Formula & Space group & System & Theory & Remark & Result & measured \\
\hline
Ta2NbN3 & P-6m2 & - & LAK & - & calculated band gap 0.00 eV & - \\
BePdF6 & R-3, #148 & - & revPBE & - & hole conductivity effective mass (directional harmonic mean) 3.170 m_0 & - \\
GaAl3N4 & P-43m & -0.8% biaxial strain in the (001) plane & PBE+D3 & - & calculated smallest direct gap 3.435 eV & GaAl3N4 (alloy, P63mc): band gap = 5.2 eV (film, doped, 295 K, photoluminescence) \\
Nb2CAs MAX phase & - & - & DFT (PBE) & doubtful: it includes the strain energy of another functional's geometry & heat of formation -0.68 eV/atom & - \\
rhombohedral boron nitride & - & - & GFN1-xTB (tight binding) & - & elastic stiffness coefficient c33 10.53 GPa; elastic stiffness coefficient c44 0.44 GPa; isotropic Poisson ratio (VRH) 0.241 & BN (cubic, F-43m): Poisson's ratio = 0.15 \\
alpha-MgH2 & P42/mnm & - & HSE06@PBE & - & calculated band gap 4.77 eV & - \\
SnFe3Ge2 & P-6m2 & spins ferromagnetic & DFT-LDA & - & net spin moment 0.79 μB/atom & - \\
Zr4CAs4 & I4/mmm & -3.6% biaxial strain in the (001) plane, other dimensions held & PET-OMat-S (machine-learned potential) & without LO-TO splitting & highest optical phonon frequency at Γ 383 cm^-1 & - \\
CoPtNi2Si4 & P21/m, #11 & - & SevenNet-0 (machine-learned potential) & without LO-TO splitting & highest optical phonon frequency at Γ 392 cm^-1 & - \\
VAu2Cu & Fmmm, #69 & - & DFT (PBE) & - & heat of formation 0.06 eV/atom & - \\
ScNbO4 & Pmn21 & on the lattice of YNbO4 & PBE+rVV10L & doubtful & average electron effective mass 4.21 m_0 & - \\
HfZrN2 & C2/m & +2.4% shear strain between [100] and [010] & DFT (PBEsol) & - & mean density of states in a window of roughly ±0.2 eV centred on EF 0.248 states/eV per atom; strain energy per atom 3.009 meV atom⁻¹; shearing stress 3.478 GPa & - \\
LaSc2N3 & P-3m1, #164 & - & r²SCAN+rVV10+SOC & - & cell volume per atom 13.5 Å^3/atom & - \\
PbGeO2 & Cm, #8 & - & DFT-LDA & - & calculated band gap 1.38 eV & - \\
CoNi3B2 & Fmm2, #42 & - & r2SCAN meta-GGA & - & calculated band gap 0.00 eV & - \\
MnZn & Pm-3m, #221 & - & r2SCAN meta-GGA & - & net spin moment 1.87 μB/atom & - \\